DFT results

formula  space group  system  functional  remark  result  expt.
As3 K3 Mg2 O12 Zn1  C2  -  r2SCAN  -  mean electron mass 0.51 m_e  -
kyanite (Al2SiO5)  -  Mo substituting for Si (site 2 of 2), substituted fraction x = 1/4  HSE06  -  theoretical widest gap near the Fermi level 3.229 eV; theoretical gap between filled and empty levels 3.229 eV; net spin moment of the cell 2 μB; largest spin moment on one atom 1.112 μB  undoped Al2SiO5 (kyanite, P-1): band gap = 9.4 eV (300 K, normal-incidence specular reflectance)
Au1 Y2 Zn1  P4/mmm  neutral Au-on-Zn antisite, 32 atoms/cell  r2SCAN  -  mean outward shift of the defect site's first shell of neighbours -0.003 Å; largest shift of a host atom 0.082 Å  -
MgZnO2  Cmmm  neutral Zn vacancy (site 2 of 2), 24-atom cell  LC-ωPBE  doubtful: the moment doesn't fit the electron count, so bands are partly filled on this k-mesh  theoretical widest gap near the Fermi level 2.843 eV; theoretical gap between filled and empty levels 0.000 eV; net spin moment of the cell 1 μB; largest spin moment on one atom 0.209 μB  MgZnO2 (alloy, P63mc): band gap = 4.5 eV (film)
Co1 Fe1 Pt1  I4mm  (110) slab, 9.5 Å thick film  LDA  -  net moment 1.56 μB/atom  -
Br1 H4 P1  P4/nmm  neutral vacant H site, 48 atoms/cell  LDA  -  theoretical widest gap near the Fermi level 3.233 eV; theoretical gap between filled and empty levels 0.543 eV  -
Ta1 W4 Zr1  P6_3mc  -  r2SCAN  -  transverse speed of sound in a polycrystal 2.409 km/s; elastic Debye temperature 307.5 K  -
ordered In0.25Ga0.75N  I-42m  (100) slab, 9.3 Å thick film  HSE06  -  ionization energy 4.74 eV  -
YZr2N3  P-3m1  (11-20) surface, 9.8 Å film  HSE06  -  density of states within about 0.2 eV of the Fermi level 0.225 states/eV per atom  -
Cr1 S6 V2  C2/m  sheet, 1-layer slab  GAM  -  net moment 0.45 μB/atom  -
HfPt4Se10  P-3m1  neutral Pt interstitial, 45-atom cell  mBEEF  -  density of states within about 0.4 eV of the Fermi level 0.145 states/eV per atom  -
chalcopyrite AgInTe2  -  Bi substituting for Te, substituted fraction x = 1/16  HSE06  -  theoretical widest gap near the Fermi level 0.498 eV; theoretical gap between filled and empty levels 0.498 eV; net spin moment of the cell 1 μB; largest spin moment on one atom 0.332 μB  undoped AgInTe2 (chalcopyrite, I-42d): band gap = 0.95 eV
I2 K1 Tl1  R-3m  (11-20) slab, 9.8 Å thick film  r2SCAN  -  theoretical band gap 3.50 eV  -
ordered Sn0.2Ge0.2Si0.6  C2/m  neutral vacant Sn site, 30 atoms/cell  HSE06  -  density of states within about 0.4 eV of the Fermi level 0.150 states/eV per atom  -
Ga3Al3N5As  P3m1  neutral F interstitial, 48-atom cell  r2SCAN  -  density of states within about 0.4 eV of the Fermi level 0.061 states/eV per atom  -
Ba1 Mg1 O7 Te2  Ama2  La substituting for Ba, substituted fraction x = 1/4  PBEsol  -  substitution energy -0.72 eV  -
In1 Ni6 Sb1  P-6m2  neutral H interstitial defect, 24 atoms/cell  LDA  -  density of states within about 0.4 eV of the Fermi level 0.793 states/eV per atom  -
Bi1 Cl6 Cu1 Tl1  C2  -  r2SCAN  -  largest spin moment on one atom 0.576 μB  -
N1 O1 Ti6  R-3  neutral vacant Ti site, 32-atom cell, chemical potentials of the pure elements  r2SCAN+rVV10  -  defect formation energy 3.45 eV  -
Ni3 Pt4 W2  -  (100) film, film thickness ~8 Å, plane indexed on the ordered lattice  HSE03  -  work function 4.22 eV  -
Ba2PtAuAl4  Amm2  -  r2SCAN  -  volume 24.9 Å³/atom  -
V2Ru3Ge2  R3m  -  r2SCAN  -  energy of formation -0.41 eV/atom  -
SrHgAs2O7  P-1  N substituting for O (site 4 of 7), 1 in 28  SOGGA  -  net spin moment of the cell 1 μB; largest spin moment on one atom 0.540 μB  -
Cu1 Mo1 Pt2  P4/mmm  (110) slab, 7.8 Å thick film  PET-OMat-S (machine-learned potential)  -  surface energy 2.19 J/m2  -